WSeTe (P-3m1) / HSE06 hybrid DFT / theoretical band gap 1.07 eV
CSi3 (P-4m2) / DFT (PBE) / volume per atom 14.9 Å³/atom
B2 AlRu (Pm-3m) / r2SCAN meta-GGA / near-Fermi-level density of states (DOS, window half-width ≈ 0.2 eV) 0.760 states/eV per atom / Fermi-surface average of v_F 5.792 10⁵ m/s
BaSi (Cmcm), -3% biaxial strain in the (001) plane / DFT (PBE) / E_strain 14.12 meV atom⁻¹ / mean in-plane stress σ_∥ (positive = tensile) -2.514 GPa
NbSSe, ultrathin sheet, +3% biaxial strain in its plane / PW91 / near-Fermi-level density of states (DOS, window half-width ≈ 0.2 eV) 1.045 states/eV per atom / E_strain 22.79 meV atom⁻¹ / average in-plane stress (tensile positive) 3.390 N/m
CaPbTi2O6 (P4mm), +0.75% uniaxial strain along [110] / DFT (PBE) / orientationally averaged effective hole mass (harmonic average) 0.539 mₑ / E_strain 0.307 meV atom⁻¹ / axial stress under uniaxial loading (tensile positive) 0.960 GPa
α-CsPbI3 (Pm-3m) / PBEsol+D3 / volume per atom 47.6 Å³/atom; vs measured: CsPbI3 (Pnma): volume = 47.46 Å³/atom (295 K, diffraction)
Ti2S3Se (P3m1), on the lattice of Hf2S3Se / HSE06 hybrid DFT / theoretical E_g (direct) 0.665 eV
YGaS3 (R3c), at 0.5 GPa / DFT (PBEsol) / theoretical band gap 1.85 eV
ZnO (F-43m), -1.5% biaxial strain in the (110) plane / DFT-LDA / theoretical E_g (direct) 0.901 eV; vs measured: unstrained ZnO (zinc blende, F-43m): band gap = 3.27 eV
Zr3Fe4Sb2 (P-62m), +1.5% uniaxial strain along [11-20] / MACE-MPA-0 (machine-learned potential) / E_strain 1.409 meV atom⁻¹ / axial stress under uniaxial loading (tensile positive) 1.689 GPa
KO3Cl (Pnma) / DFT (PBE) (remark: doubtful) / orientationally averaged effective hole mass (harmonic average) 7.466 mₑ